We ran r²SCAN on LaTiClF6 in P21/m and found that its compression modulus is 71 GPa.

When SrMnSeO6 in #149 is calculated with r²SCAN+U, the shear modulus is 59 GPa and the Young's modulus E is 152 GPa.

We ran GGA-PBEsol on La3Co4Si2B2Br in #119 and found that its total magnetic moment per atom is 0.00 μ_B/atom.

When Y2Zr4C5F2 in #166 is calculated with HSE, the theoretical bandgap energy is 0.00 eV.

We ran r²SCAN+U on Co8OsO4(SO4)7 in P1 and found that its E_form is -1.41 eV/atom.

When La5Sn4 in #62 is calculated with r²SCAN, the E_form is -0.93 eV/atom.

We ran r²SCAN on the (210) surface of L12 YAl3 in Pm-3m and found that its surface energy per unit area is 1.17 J/m^2.

We ran r²SCAN on BiGaO3 in #206 and found that its shear modulus is 53 GPa and its Young's modulus E is 139 GPa.

We ran r²SCAN on Mo2C in Pbcn and found that its volume per atom is 12.4 Å^3/atom.

When ordered LiMg0.25Cd0.5Zn0.25TeBr in #26 is calculated with r²SCAN, the theoretical smallest valence-to-conduction band separation at the same k-point is 1.88 eV.

When perovskite CaRhO3 in Pnma is calculated with r²SCAN, the E_form is -1.89 eV/atom.

When Ga2AlGe3As3O18 in #149 is calculated with r²SCAN, the E_form is -1.76 eV/atom.

When monoclinic LaTaO4 is calculated with HSE06 (on a learned potential's structures, which DFT didn't relax again where its forces were small, with any size correction from that potential's own relaxations, and in HSE06's lattice), the HSE06 3D percolation barrier for interstitial H migration is 1.11 eV.

When CaSi4O9 in #4 is calculated with HSE, the theoretical bandgap energy is 6.62 eV.

When GaTe in #164 (elements: metals) is calculated with r²SCAN+rVV10, the lowest antisite pair formation energy is 3.03 eV.

We ran r²SCAN on the (0001) surface of HfAl8C7 in R3m and found that its surface energy per unit area is 1.27 J/m^2.

As measured, Rb2LiVO4 (Cmc21) has a volume of 17.05 Å³/atom (diffraction). When Rb2LiVO4 in #216 is calculated with r²SCAN+U, the volume per atom is 17.3 Å^3/atom.

We ran r²SCAN on the (100) surface of Nd2Os3B5 in C2 and found that its vacuum work function is 2.95 eV.

When Pr3Al3V2O12 in #230 is calculated with HSE (remark: 4f levels left out), the theoretical bandgap energy is 3.17 eV.

We ran r²SCAN+rVV10 on Ta3MoS8 in #28 (remark: the magnetic order is undecided) and found that its maximum local magnetic moment is 0.19 Bohr magnetons, its magnetization is 0.01 T, its absolute spin polarisation at the Fermi level is 8 % and its E(lowest non-FM order) − E(FM) is -1 meV per magnetic atom.

We ran HSE on Ca3Ga2Te2O12 in #142 and found that its theoretical bandgap energy is 4.23 eV.

We ran r²SCAN on a (110)-oriented Rb32AcTi7O31F surface in #1 and found that its surface energy per unit area is 0.33 J/m^2.

We ran r²SCAN+rVV10 on ordered Cd0.2Zn0.8Te in #160 and found that its crystal density is 5.70 g cm⁻³, its decomposition energy (negative if stable) is 12 meV/atom and its energy of cohesion is 2.56 eV/atom.

When Cu24Al7Sn in #225 is calculated with r²SCAN, the crystal density is 7.71 g cm⁻³, the decomposition energy (negative if stable) is 32 meV/atom, the energy of cohesion is 3.95 eV/atom and the total DOS at the Fermi energy is 0.24 per eV per atom.